Relaxed structures from a DFT study of Si on Bi's site in Bi2Te3 (R-3m)

They can include metastable forms and reference structures, such as a clean host or a free molecule. Learned potentials proposed many of the starting structures, and made any amorphous part.

A periodic cell (Bi19SiTe30, charge +1), relaxed in DD-RSH-CAM:
50
Lattice="-10.9873 3.8061 0 -2.1975 6.3435 -10.4599 -2.1975 -8.8809 -10.4599" pbc="T T T"
Bi -8.77 -0.058 -18.867
Bi -13.194 -0.036 -18.871
Te -10.989 -1.312 -17.153
Te -6.618 -1.373 -17.1
Te -13.206 2.499 -17.147
Te -8.779 2.456 -17.065
Te -13.14 -2.52 -14.258
Te -4.378 -2.472 -14.297
Te -11.004 1.331 -14.275
Te -8.748 -2.511 -14.237
Te -6.6 1.335 -14.223
Te -13.171 5.162 -14.239
Bi -6.606 -3.736 -12.554
Bi -13.16 0.068 -12.595
Bi -10.977 -3.808 -12.492
Bi -4.396 0.024 -12.51
Bi -11.043 3.816 -12.52
Bi -6.618 3.837 -12.517
Bi -13.143 7.629 -12.472
Bi -8.765 -0.012 -12.449
Te -6.635 -1.278 -10.567
Te -13.134 2.569 -10.563
Te -8.764 -5.09 -10.453
Te -4.396 2.521 -10.477
Te -2.205 -8.85 -10.432
Te -10.999 -1.285 -10.43
Te -8.81 2.517 -10.438
Te -10.958 6.338 -10.449
Te -6.563 6.374 -10.441
Te -4.395 -4.401 -9.986
Bi -2.139 1.184 -8.56
Bi -8.813 -2.557 -8.482
Bi -6.671 1.166 -8.524
Bi -2.231 -6.403 -8.379
Bi -11.041 1.27 -8.445
Bi -8.745 5.046 -8.379
Bi -4.386 4.992 -8.382
Si -4.45 -3.028 -7.795
Te -4.421 -0.557 -7.088
Te -8.847 -0.048 -6.725
Te -6.59 3.67 -6.687
Te -2.203 3.678 -6.698
Te -10.995 3.768 -6.715
Te -2.334 -3.856 -6.58
Te -6.557 -1.207 -3.789
Te -2.15 -1.195 -3.753
Te -8.756 2.579 -3.777
Te -4.338 2.571 -3.841
Bi -2.182 1.237 -2.127
Bi -6.535 1.29 -2.102

A periodic cell (Bi19SiTe30, atomic moments summing to 0.7 μB), relaxed in DD-RSH-CAM:
50
Lattice="-10.9873 3.8061 0 -2.1975 6.3435 -10.4599 -2.1975 -8.8809 -10.4599" pbc="T T T"
Te -4.397 -2.535 -20.893
Bi -8.742 -0.011 -18.906
Bi -13.183 -0.029 -18.839
Te -10.971 -1.291 -17.129
Te -6.606 -1.328 -17.131
Te -13.189 2.506 -17.143
Te -4.367 -2.496 -14.272
Te -13.165 -2.509 -14.24
Te -8.76 -2.5 -14.23
Te -10.936 1.303 -14.205
Te -6.582 1.309 -14.214
Te -13.189 5.124 -14.222
Te -8.812 5.085 -14.21
Bi -10.978 -3.804 -12.502
Bi -6.579 -3.781 -12.51
Bi -13.167 0.013 -12.541
Bi -4.402 0.001 -12.503
Bi -11.044 3.782 -12.453
Bi -6.603 3.826 -12.504
Bi -13.187 7.622 -12.488
Bi -8.745 -0.015 -12.449
Te -8.785 -5.09 -10.46
Te -10.986 -1.283 -10.458
Te -4.407 2.514 -10.451
Te -4.387 -4.94 -10.391
Te -6.522 -1.341 -10.447
Te -2.264 -1.31 -10.428
Te -8.8 2.532 -10.432
Te -10.99 6.329 -10.424
Te -6.588 6.342 -10.434
Bi -2.219 -6.367 -8.427
Bi -8.755 -2.551 -8.443
Bi -6.62 1.17 -8.432
Bi -2.208 1.173 -8.445
Bi -11.044 1.263 -8.435
Bi -4.391 5.016 -8.378
Bi -8.782 5.053 -8.372
Si -4.397 -2.66 -8.349
Te -6.384 -3.735 -6.851
Te -4.427 -0.375 -6.874
Te -2.443 -3.733 -6.834
Te -8.846 -0.061 -6.686
Te -11.011 3.747 -6.671
Te -6.6 3.699 -6.667
Te -2.22 3.707 -6.667
Te -8.773 2.56 -3.775
Te -4.363 2.552 -3.778
Te -2.171 -1.199 -3.726
Bi -6.587 1.266 -2.047
Bi -2.187 1.323 -1.997

A periodic cell (Bi19SiTe30, charge -1), relaxed in DD-RSH-CAM:
50
Lattice="-10.9873 3.8061 0 -2.1975 6.3435 -10.4599 -2.1975 -8.8809 -10.4599" pbc="T T T"
Bi -13.189 -0.016 -18.857
Bi -8.735 0.048 -18.904
Te -13.197 2.517 -17.159
Te -10.98 -1.279 -17.14
Te -6.607 -1.3 -17.15
Te -4.365 -2.482 -14.269
Te -13.165 -2.481 -14.246
Te -8.768 -2.48 -14.241
Te -10.915 1.325 -14.216
Te -6.578 1.317 -14.232
Te -13.179 5.127 -14.236
Te -8.805 5.097 -14.216
Bi -10.981 -3.779 -12.517
Bi -6.574 -3.786 -12.53
Bi -13.15 0.035 -12.538
Bi -4.397 0.023 -12.522
Bi -6.595 3.846 -12.509
Bi -13.202 7.649 -12.513
Bi -8.717 0.001 -12.441
Bi -11.046 3.785 -12.447
Te -2.198 -8.873 -10.451
Te -8.788 -5.075 -10.469
Te -4.385 -5.019 -10.48
Te -10.988 -1.267 -10.471
Te -6.531 -1.312 -10.455
Te -4.401 2.528 -10.456
Te -6.596 6.35 -10.456
Te -2.266 -1.293 -10.433
Te -8.802 2.543 -10.44
Te -10.991 6.342 -10.433
Bi -2.225 -6.308 -8.427
Bi -8.74 -2.55 -8.432
Si -4.393 -2.534 -8.355
Bi -6.596 1.165 -8.426
Bi -2.231 1.183 -8.432
Bi -11.06 1.263 -8.429
Bi -4.397 5.037 -8.395
Bi -8.791 5.067 -8.385
Te -6.413 -3.73 -6.817
Te -2.421 -3.729 -6.796
Te -4.423 -0.27 -6.779
Te -8.84 -0.054 -6.692
Te -11.024 3.748 -6.675
Te -6.602 3.721 -6.681
Te -2.229 3.73 -6.676
Te -2.177 -1.208 -3.753
Te -8.774 2.584 -3.788
Te -4.371 2.569 -3.779
Bi -6.598 1.267 -2.048
Bi -2.192 1.369 -1.966
